Simulation summary

Calculations on C2TiW2 (space group Immm) with SevenNet-0 (machine-learned potential) (remark: without LO-TO splitting) yield a top zone-centre optical mode of 562 cm-1.
With optB88-vdW, we obtain for α-Ti (space group P63/mmc) (+4.5% shear strain between [11-20] and [1-100]) (remark: doubtful: differences from other cells or methods may come from unequal k-meshes, smearings or other settings; without LO-TO splitting) a top zone-centre optical mode of 178 cm-1.
Calculations on LiPbRhZr (space group F-43m) with PET-MAD-S 1.6 (machine-learned potential) (remark: without LO-TO splitting) yield a top zone-centre optical mode of 342 cm-1.
Calculations on Na5CuO4 (space group C2/m) with r2SCAN+D3(BJ) (remark: without LO-TO splitting) yield a top zone-centre optical mode of 542 cm-1.
Calculations on AgCuTi4Zr6 (space group I4/mmm) with PET-MAD-S 1.6 (machine-learned potential) (remark: without LO-TO splitting) yield a top zone-centre optical mode of 209 cm-1.
With HSE06, we obtain for Mo8Ta (space group I4/mmm) (remark: without LO-TO splitting) a top zone-centre optical mode of 296 cm-1.
With PBEsol, we obtain for CdF6GaIn (space group P312) (+2.4% equibiaxial strain in (0001)) (remark: without LO-TO splitting) a top zone-centre optical mode of 475 cm-1.
With HSE06, we obtain for ScHfZn4 (space group P4/mmm) (remark: without LO-TO splitting) a top zone-centre optical mode of 223 cm-1.
With PBEsol, we obtain for Hf2GaC (space group R-3m) (+1.5% uniaxial strain along [11-20]) (remark: without LO-TO splitting) a top zone-centre optical mode of 609 cm-1.
Calculations on Cu3In (space group Pm-3m) (on the lattice of Ag3In) with HSE06 (remark: without LO-TO splitting) yield a top zone-centre optical mode of 91 cm-1.
With SevenNet-0+D3(BJ) (machine-learned potential), we obtain for YSc3Ga2N6 (space group P2/m) (remark: without LO-TO splitting) a top zone-centre optical mode of 709 cm-1.
Calculations on C2H2O4 (space group P21/c) (at 4 GPa) with r2SCAN+D3(BJ) (remark: without LO-TO splitting) yield a top zone-centre optical mode of 2752 cm-1.
Calculations on GeSi4 (space group C2/m) with PET-OMAD-S (machine-learned potential) (remark: without LO-TO splitting) yield a top zone-centre optical mode of 492 cm-1.
Calculations on TaMo5 (space group Cmmm) (+2% biaxial strain in the (001) plane) with PBEsol (remark: without LO-TO splitting) yield a top zone-centre optical mode of 261 cm-1.
With r2SCAN, we obtain for HfMgN2 (space group I-42d) (remark: without LO-TO splitting) a top zone-centre optical mode of 756 cm-1.
Calculations on cubic ClCsO4 (space group F-43m) with SevenNet-l3i5 (machine-learned potential) (remark: without LO-TO splitting) yield a top zone-centre optical mode of 1002 cm-1.
Calculations on CoGeIrMn (space group F-43m) with PBEsol (remark: without LO-TO splitting) yield a top zone-centre optical mode of 251 cm-1.
Calculations on BeHg2S3 (space group Imm2) with PBEsol (remark: without LO-TO splitting) yield a top zone-centre optical mode of 543 cm-1.
Calculations on Br6IrLiNa2 (space group P-3m1) with r2SCAN (remark: without LO-TO splitting) yield a top zone-centre optical mode of 263 cm-1.
Calculations on Sr2ScSbO6 (space group I4/m) (-0.8% biaxial strain in the (110) plane) with r2SCAN (remark: without LO-TO splitting) yield a top zone-centre optical mode of 804 cm-1.
With PET-OMAD-S+D3(BJ) (machine-learned potential), we obtain for Cd2O6SrW (space group C2/m) (remark: without LO-TO splitting) a top zone-centre optical mode of 798 cm-1.
Calculations on Al2Cu2Se3Te (space group C2) with r2SCAN (remark: without LO-TO splitting) yield a top zone-centre optical mode of 359 cm-1.
In the lab, BaSi2 (orthorhombic, Pnma) shows a highest zone-centre phonon of 486 cm⁻¹ (film, Raman microscopy). With SG4, we obtain for BaSi2 (space group P4332) (+1% biaxial strain in the (111) plane) (remark: without LO-TO splitting) a top zone-centre optical mode of 373 cm-1.
Experimentally, TaS2 (2H, P63/mmc) has a highest zone-centre phonon of 400 cm⁻¹ (Raman spectroscopy). Calculations on TaS2 (tantalum disulfide) (space group R-3m) with r2SCAN+rVV10 (remark: without LO-TO splitting) yield a top zone-centre optical mode of 381 cm-1.
Calculations on Ga2NSc6 (space group Fm-3m) with PBEsol (remark: without LO-TO splitting) yield a top zone-centre optical mode of 525 cm-1.
With HISS+SOC, we obtain for Au2Cs2KP2Rb (space group Pm) (remark: without LO-TO splitting) a top zone-centre optical mode of 312 cm-1.
Calculations on Be3HgTe4 (space group P-43m) (-3% equibiaxial strain in (110)) with r2SCAN (remark: without LO-TO splitting) yield a top zone-centre optical mode of 500 cm-1.
Calculations on AlIn2Lu (space group P4/mmm) with r2SCAN (remark: without LO-TO splitting) yield a top zone-centre optical mode of 214 cm-1.
With PBEsol, we obtain for MgO2Zn (space group I41/amd) (remark: without LO-TO splitting) a top zone-centre optical mode of 493 cm-1.
With LDA, we obtain for Al4NP2Sb (space group P-4m2) (remark: without LO-TO splitting) a top zone-centre optical mode of 493 cm-1.
Calculations on NiPdSn4 (space group P4/mmm) with PBEsol (remark: without LO-TO splitting) yield a top zone-centre optical mode of 173 cm-1.
With PBEsol, we obtain for Al2AsIn2N2P (space group Pmm2) (+1% equibiaxial strain in (100)) (remark: without LO-TO splitting) a top zone-centre optical mode of 568 cm-1.